At the MEAM (force field) level, orthorhombic Ti2Pt3 (Cmcm) shows a volume of 16 Å3/atom. At the rigid-ion Morse (force field) level, monoclinic ordered Ba0.2Sr0.8O (C2/m) shows a volume of 18 Å3/atom. At the DFT (PBEsol) level, MnRh2Ga4 (P4/mmm) shows a volume of 14 Å3/atom. According to r2SCAN meta-GGA, tetragonal CuInGeS4 (I-4) has a volume of 22 Å3/atom. According to DFT (PBEsol), monoclinic Nb4Ir3Pt (P2/m) (P = 5 GPa) has a volume of 15 Å3/atom. According to PET-OMAD-S (machine-learned potential), tetragonal TiRuAl5 (P4/mmm) ((001) biaxial strain, ε = -1%) has a volume of 16 Å3/atom. At the SevenNet-0 (machine-learned potential) level, ZrSnSi2O8 (I-4) (+1.5% biaxial strain in the (001) plane) shows a volume of 10 Å3/atom. According to DFT (PBEsol), tetragonal cerium oxytelluride (I4/mmm) has a volume of 20 Å3/atom. Experiment gives Ce2O2Te (I4/mmm) a volume of 21.38 Å³/atom (diffraction). At the r2SCAN+rVV10 level, hexagonal Mg3PtGa3Ge2 (P-62m) shows a volume of 17 Å3/atom. At the r2SCAN meta-GGA level, trigonal ordered CuGa0.5Al0.5O2 (P-3m1) ((0001) biaxial strain, ε = -0.8%) shows a volume of 10 Å3/atom. At the r2SCAN meta-GGA level, orthorhombic Ti2CrCN2 (Fmm2) (P = 8 GPa) shows a volume of 9 Å3/atom. At the HSE06 hybrid DFT level, Sc2InGaN4 (Ima2) (at 5 GPa) shows a volume of 13 Å3/atom. At the PET-OMAD-S (machine-learned potential) level, tetragonal Ba4In (I4/m) shows a volume of 50 Å3/atom. At the MACE-MPA-0 (machine-learned potential) level, cubic nickel orthogermanate (Fd-3m) (ε_[110] = +3%, uniaxial) shows a volume of 10 Å3/atom. According to HSE12s, tetragonal CuAuLi8 (I4_1/a) ((001) biaxial strain, ε = +0.5%) has a volume of 17 Å3/atom. According to DFT (PBEsol), monoclinic ordered Ta0.5Nb0.5BiP (Pm) has a volume of 20 Å3/atom. According to PET-MAD-S 1.6 (machine-learned potential), tetragonal LiZn2AlSe4 (I-4) has a volume of 23 Å3/atom. According to HSE06 hybrid DFT, tetragonal SrZn4Sb4 (I4/m) has a volume of 24 Å3/atom. At the GFN1-xTB (tight binding) level, trigonal ordered Ga0.75Al0.25N (P3m1) shows a volume of 13 Å3/atom. At the EAM (force field) level, orthorhombic Ag7Cu (Cmmm) shows a volume of 17 Å3/atom. According to rev-vdW-DF2, monoclinic diantimony tritelluride (P2_1/m) has a volume of 34 Å3/atom. As measured, Sb2Te3 (R-3m) has a volume of 31.24 Å³/atom (diffraction). At the PET-OMat-S (machine-learned potential) level, HgInPTe (R3m) shows a volume of 31 Å3/atom. According to SevenNet-l3i5 (machine-learned potential), rhombohedral InAl6P7 (R3m) (ε_[11-20] = -2%, uniaxial) has a volume of 21 Å3/atom. According to HISS, MnSiN2 (P63/mmc) (remark: not the ground state) has a volume of 10 Å3/atom. When MnSiN2 (Pna21) is measured, the volume is 10.89 Å³/atom (diffraction). According to HSE06 hybrid DFT, Al6BAs7 (R3m) (+1.5% biaxial strain in the (0001) plane) has a volume of 22 Å3/atom. According to PET-OMat-S (machine-learned potential), monoclinic SnGe12Pb3 (Pm) has a volume of 28 Å3/atom. At the DFT-LDA level, rhombohedral LiRhSe2 (R-3m) shows a volume of 18 Å3/atom. According to r2SCAN meta-GGA, orthorhombic CuPt (Pmma) has a volume of 13 Å3/atom. According to DFT (PBEsol), monoclinic ordered Ga0.875Al0.125N (Cm) (P = 6 GPa) has a volume of 11 Å3/atom. At the r2SCAN meta-GGA level, tetragonal Sr2LaO3F (P4/nmm) shows a volume of 19 Å3/atom. At the DFT (PBEsol) level, monoclinic Na2AuGaF6 (C2/m) shows a volume of 15 Å3/atom. At the r2SCAN meta-GGA level, orthorhombic PdAu2 (Cmcm) shows a volume of 17 Å3/atom.